| formula | space group | case | lab value | functional | result |
|---|---|---|---|---|---|
| rutile HfO₂ | - | - | HfO2 (P21/c): shear modulus 109.2 GPa (powder, sonic resonance at room temperature); HfO2 (monoclinic, P21/c): Young's modulus 240 GPa (298 K) | CHGNet 0.3.0 (machine-learned potential) | Voigt–Reuss–Hill shear modulus 84.34 GPa; polycrystalline Young's modulus (Hill) 223.9 GPa; elastic constant C11 267.7 GPa; elastic constant C12 188.8 GPa; elastic constant C13 165.5 GPa; elastic constant C33 381.2 GPa |
| monoclinic In₃AuSn | Cm, no. 8 | constrained to the In₃CuSn lattice | - | PBE | density of states within about 0.2 eV of the Fermi energy 0.386 states/eV per atom |
| rhombohedral SnSi₃ | R3m, no. 160 | - | - | PBE | computed Eg 0.0 eV |
| orthorhombic FeSe | Cmme, no. 67 | +1% equibiaxial strain in (001) | - | r2SCAN | net spin moment 0.0 μ_B/atom |
| tetragonal LaMnZn₂ | P4/mmm, no. 123 | spin-polarized, FM | - | PW91 | density of states within about 0.4 eV of the Fermi energy 0.777 states/eV per atom; electron spin polarization in an energy window around EF -15.00 %; maximum local spin moment 3.347 μB |
| orthorhombic SrPbRu₂O₆ | Pmma, no. 51 | 67% unlike-species pairs, Pmma ordering | - | PBE | D_calc 7.851 g cm⁻³; average nearest-neighbor distance 2.110 Å; unit-cell edge length a 7.904 Å; b 5.587 Å; c-axis lattice parameter 5.680 Å |
| TaS₂ | - | two-dimensional structure | - | PBEsol | lowest q = 0 optical phonon frequency ν_opt (minus sign if imaginary) 226.7 cm^-1 |
| SrFePt | Imma | -2.4% uniaxial strain along [100] | - | PBE | density of states within about 0.2 eV of the Fermi energy 0.680 states/eV per atom; electron spin polarization in an energy window around EF -51.29 %; maximum local spin moment 2.793 μB |